Simulation summary

| crystal | space group | case | functional | remark | result | lab value |
|---|---|---|---|---|---|---|
| tetragonal Au2BaIn2 | I4/mmm, #139 | - | DFT (PBEsol) | - | softest optical mode frequency at q = 0 (negative if unstable) 50.40 1/cm | - |
| CaMgHf2O6 | Imm2 | - | DFT (PBEsol) | - | E_form -3.24 eV/atom | - |
| monoclinic PtSe6SnTi | Cm, #8 | - | r2SCAN+D3(BJ) | - | hole effective mass m_h* harmonically averaged over directions 0.444 mₑ | - |
| MoSi2-type Ti2Zn | I4/mmm, #139 | - | PBEsol+DMFT | - | largest paramagnetic-state d-shell local moment at long times 0.153 μB; largest unscreened (instantaneous) d-shell local moment 1.698 μB; quasiparticle mass renormalisation 1.191 | - |
| tetragonal Mg2NiSc2 | I4/mmm, #139 | biaxially strained by +1% in the (001) plane | rSCAN | - | electronic density of states near the Fermi level (within about 0.2 eV) 0.497 states/eV per atom | - |
| monoclinic CuC4N2H4Cl2 | C2/m, #12 | - | rVV10 | - | atomic volume 11.5 Å3/atom | volume 11.75 Å³/atom (295 K, diffraction) |
| cubic Al4Bi3Sb | P-43m, #215 | - | HSE12s | - | elastic stiffness constant C44 37.03 GPa; VRH Poisson's ratio 0.252; polycrystalline longitudinal sound velocity 3.928 km/s; speed of sound (shear waves, polycrystal) 2.263 km/s; Debye temperature from elastic wave velocities 237.5 K | - |
| burnt lime | - | -0.8% strain applied along the [110] axis | PET-OMat-S (machine-learned potential) | - | strain energy E_s 0.522 meV per atom; stress along the uniaxial loading direction (positive for tension) -1.450 GPa | - |
| LiMoOsAl | F-43m | -2.4% biaxial strain in the (001) plane | r2SCAN meta-GGA | without LO-TO splitting | ω_max(Γ) 489 1/cm | - |
| tetragonal CdSe2Sn | P4/mmm, #123 | keeping the CdHgSe2 lattice | LDA (VWN) | - | electronic density of states near the Fermi level (within about 0.2 eV) 0.203 states/eV per atom; average band velocity magnitude at E_F 7.523 10⁵ m/s | - |
| trigonal Ba3Ga3Ge2O14Sb | P321, #150 | - | optB86b-vdW | doubtful: it includes the strain energy of another functional's geometry | E_form -2.35 eV/atom | - |
| LaYAl2 | P4/mmm | - | HISS | - | computed E_g 0.00 eV | - |
| Hg3SSe2 | C2/c | - | BEEF-vdW | - | atomic volume 31.4 Å3/atom | - |
| ScAlN2 | C2/m | - | B3PW91 | - | computed E_g 2.25 eV | - |
| trigonal CSi3 | P3m1, #156 | pressure: 9 GPa | r2SCAN meta-GGA | doubtful: the cell's symmetry or starting geometry may have kept it from a lower structure | length of lattice vector a 3.067 Å; lattice parameter c 19.13 Å; volumetric mass density 3.078 g/cc; average nearest-neighbour interatomic distance 1.987 Å; distance from carbon to the closest atom in its first coordination shell 1.855 Å; maximum first-shell bond length around carbon 1.904 Å | - |
| trigonal Co2Ga2Ge | P-3m1, #164 | - | HSE06 hybrid DFT | - | atomic volume 13.2 Å3/atom | - |